{"compound": "Ga2Ti5N3", "space_group": "R-3m", "method": "DFT-PBEsol", "bulk modulus K [GPa]": 185}
{"compound": "PbSO3", "space_group": "Pnma", "method": "DFT (r2SCAN)", "static permittivity εs in the screened Coulomb potential of a point charge": 27.8}
{"compound": "Ruddlesden–Popper Ba3Zr2O7", "method": "hybrid DFT (HSE06)", "atomic volume [Å^3/atom]": 15.9}
{"compound": "Ir2Ga5", "space_group": "C2/c", "system": "(10-1) surface", "method": "DFT (r2SCAN)", "work function Φ [eV]": 4.47}
{"compound": "delta′-SrSiO3", "space_group": "P21/c", "system": "Fe on Si's site", "method": "the study of a defect (r²SCAN, against HSE06's band edges)", "ΔEf of the defect at midgap under optimal growth conditions for its formation [eV]": 0.35}
{"compound": "Zr3Al2N", "space_group": "P4132", "method": "hybrid DFT (HSE06)", "computed energy band gap [eV]": 0.00}
{"compound": "ScGeTe3", "space_group": "R-3", "method": "hybrid DFT (HSE06)", "computed minimum direct band gap [eV]": 1.56, "computed band gap with SOC [eV]": 0.83}
{"compound": "BaCdP", "space_group": "C2/m", "method": "DFT (r2SCAN)", "theoretical density [g/cc]": 5.24, "energy relative to the most stable decomposition products [meV atom⁻¹]": 34, "cohesive energy per atom [eV/atom]": 3.04}
{"compound": "ErNbO4", "space_group": "C2/c", "method": "DD-r²SCANH", "remark": "4f levels left out", "computed energy band gap [eV]": 6.05}
{"compound": "Mg7CrO2(O2)7", "space_group": "P1", "method": "hybrid DFT (HSE06)", "computed energy band gap [eV]": 3.80}
{"compound": "PdIn32As7P24(010) slab", "space_group": "Cm", "method": "r²SCAN+rVV10", "specific surface energy [J m⁻²]": 0.79}
{"compound": "Zr5Ge2Bi2", "space_group": "Cmce", "method": "DFT (r2SCAN)", "theoretical density [g/cc]": 8.49, "energy relative to the most stable decomposition products [meV atom⁻¹]": -5, "cohesive energy per atom [eV/atom]": 5.25, "density of states at the Fermi level [per eV per atom]": 0.61}
{"compound": "cubic GeTe", "method": "QSGW", "computed energy band gap [eV]": 0.34, "measured": "GeTe (R3m): optical gap = 0.5 eV"}
{"compound": "Zn2InGaO5", "space_group": "R3m", "method": "DFT (r2SCAN)", "theoretical density [g/cc]": 6.22, "energy relative to the most stable decomposition products [meV atom⁻¹]": 17, "cohesive energy per atom [eV/atom]": 4.31}
{"compound": "HfNi4As2", "space_group": "P42/mnm", "system": "compare: elements", "method": "RPBE", "volume V from the Hammer–Hansen–Nørskov functional (RPBE) [Å^3/atom]": 13.73, "RPBE formation energy [eV/atom]": -0.439, "largest magnetic moment on any atom in GGA-RPBE [μB]": 0.00}
{"compound": "L21 MgNi2Sb", "method": "DFT (LDA)", "atomic volume [Å^3/atom]": 13.7, "measured": "volume = 13.84 Å³/atom (diffraction)"}
{"compound": "ordered Sr0.5Ca0.5O2(10-1) slab", "space_group": "C2/m", "method": "DFT (r2SCAN)", "specific surface energy [J m⁻²]": 0.27}
{"compound": "Be8PbGe7As4P12", "space_group": "P1", "method": "r²SCANh", "computed energy band gap [eV]": 1.23}
{"compound": "Ir2Hg2B", "space_group": "Cmcm", "method": "hybrid DFT (HSE06)", "computed energy band gap [eV]": 0.00}
{"compound": "spinel MgCr2O4", "method": "DFT (r2SCAN)", "maximum local magnetic moment [μB]": 2.41, "spontaneous magnetization [T]": 0.00, "energy of the lowest non-ferromagnetic order relative to the ferromagnetic state [meV per magnetic atom]": -40, "measured": "ordered moment = 2.63 μB (for Cr, 4.2 K)"}
{"compound": "Pt2ZnIn2", "space_group": "P-3m1", "method": "DFT (r2SCAN)", "magnetization M [μB/atom]": 0.00}
{"compound": "ordered V3Ge0.5Si0.5", "space_group": "Pm-3", "method": "DFT (r2SCAN)", "ΔHf [eV/atom]": -0.45}
{"compound": "La2Sn5", "space_group": "Cmmm", "method": "r²SCAN+rVV10", "theoretical density [g/cc]": 7.38, "energy relative to the most stable decomposition products [meV atom⁻¹]": -7, "cohesive energy per atom [eV/atom]": 4.37, "density of states at the Fermi level [per eV per atom]": 0.37}
{"compound": "wurtzite-derived orthorhombic ZnSnN2(110) slab", "space_group": "Pna21", "method": "r²SCAN+rVV10", "remark": "may be polar", "specific surface energy [J m⁻²]": 1.82}
{"compound": "LaSiO3F", "space_group": "P-62c", "method": "DFT (r2SCAN)", "magnetization M [μB/atom]": 0.00}
{"compound": "cubic AlSb", "method": "hybrid DFT (HSE06)", "magnetization M [μB/atom]": 0.00}
{"compound": "Ca6Al2O(100) slab", "space_group": "C2/m", "method": "DFT (r2SCAN)", "specific surface energy [J m⁻²]": 0.66}
{"compound": "Cu13Ge2", "space_group": "P-1", "method": "DFT (r2SCAN)", "ΔHf [eV/atom]": 0.02}
{"compound": "α-SrTa2O6", "method": "r²SCANh", "computed minimum direct band gap [eV]": 4.68, "computed band gap with SOC [eV]": 4.65, "theoretical density [g/cc]": 7.68, "energy relative to the most stable decomposition products [meV atom⁻¹]": -30, "measured": "band gap = 4.4 eV (orthorhombic), band gap = 4.4 eV (powder, diffuse-reflection absorption spectroscopy)"}
{"compound": "La2Zr2O7", "space_group": "Fd-3m", "method": "hybrid DFT (HSE06)", "computed energy band gap [eV]": 5.60}
{"compound": "Pt2Si", "space_group": "I4/mmm", "system": "face: (1 0 1), rich: Si", "method": "DFT (r2SCAN)", "surface formation energy of the most stable termination of the (101) facet at the upper limit of the silicon chemical potential [J m⁻²]": 1.25, "work function of the energetically preferred (101) termination in the silicon-rich limit [eV]": 4.91}
{"compound": "maximum microcline (KAlSi3O8)", "method": "DFT (r2SCAN)", "G-modulus [GPa]": 31, "elastic modulus [GPa]": 80, "measured": "shear modulus = 28.1 GPa (microcline, 298 K, Voigt-Reuss-Hill average); KAlSi3O8 (orthoclase, C2/m): Young's modulus = 63.6 GPa"}